{"compound": "CdO", "space_group": "Fm-3m", "method": "r2SCANh", "remark": "of the electrons alone, at long wavelengths", "real part of the refractive index": 2.30, "birefringence": 0.000, "measured": "refractive index 2.49 (at 671 nm, lithium light)"}
{"compound": "kyawthuite (BiSbO4)", "space_group": "C2/c", "method": "PBE0", "remark": "without LO-TO splitting", "ω_max(Γ) [cm-1]": 803, "measured": "highest zone-centre phonon 783 cm⁻¹ (powder, Raman)"}
{"compound": "K2AgIn3Se6", "space_group": "C2/c", "method": "HSE06", "unit-cell parameter a [Å]": 11.866, "unit-cell edge length b [Å]": 11.837, "lattice parameter c [Å]": 21.481, "beta [°]": 98.23}
{"compound": "orthorhombic ErFeO3", "system": "on the r2SCAN+rVV10 structure", "method": "HSE06", "remark": "on the structure from r²SCAN+rVV10", "optical dielectric constant": 4.96}
{"compound": "wurtzite AlN", "space_group": "P63mc", "method": "PBEsol", "calculated band gap Eg [eV]": 4.11, "measured": "band gap 6.3 eV (2H wurtzite, direct)"}
{"compound": "CeIn3", "space_group": "Pm-3m", "method": "PBE", "volume [Å³/atom]": 26.2, "measured": "volume 25.80 Å³/atom (diffraction)"}
{"compound": "Mo1 O7 Te1 Zn2", "space_group": "P2_1", "method": "HSE06", "calculated band gap Eg [eV]": 4.86}
{"compound": "NaBrO3", "space_group": "P213", "method": "r2SCAN", "calculated band gap Eg [eV]": 5.19, "measured": "optical gap 4.85 eV (single crystal, fundamental absorption, indirect transitions, optical absorption)"}
{"compound": "rock-salt CaSe", "method": "B3LYP", "enthalpy of formation [eV/atom]": -2.32, "measured": "formation enthalpy -368.2 kJ/mol (B1, 298.15 K)"}
{"compound": "lacunar spinel GaNb4S8", "method": "BEEF-vdW", "unit-cell parameter a [Å]": 10.098, "measured": "a = 9.987 Å (50 K, diffraction)"}
{"compound": "kesterite-type Cu2ZnGeS4", "method": "revPBE+D3", "enthalpy of formation [eV/atom]": -0.44}
{"compound": "Mn1 Nb2 O6", "space_group": "Pbcn", "method": "r2SCAN+rVV10", "μ_spin(Mn) [Bohr magnetons]": 4.09}
{"compound": "chalcopyrite ZnSnAs2", "space_group": "I-42d", "method": "r2SCAN+D4", "G_iso [GPa]": 36.0, "E (polycrystalline average) [GPa]": 91.0, "isotropic Poisson ratio ν": 0.264, "C11 [GPa]": 95.2, "C12 [GPa]": 48.6, "C13 [GPa]": 48.2, "measured": "Young's modulus 97.7 GPa"}
{"compound": "Ir1 Se2", "space_group": "Pnma", "method": "revPBE", "volume [Å³/atom]": 20.6, "measured": "volume 19.35 Å³/atom (diffraction)"}
{"compound": "Na2Ti3O7", "space_group": "P21/m", "method": "optB86b-vdW", "enthalpy of formation [eV/atom]": -2.94, "measured": "formation enthalpy -3482 kJ/mol, or -3.007 eV/atom (298 K, Kubaschewski's thermochemical tables)"}
{"compound": "Cs2 Se8 Sn3 Zn1", "space_group": "P2_12_12_1", "method": "HSE06", "remark": "it relaxed far from the starting structure", "calculated band gap Eg [eV]": 2.35, "measured": "band gap 2.12 eV (orthorhombic)"}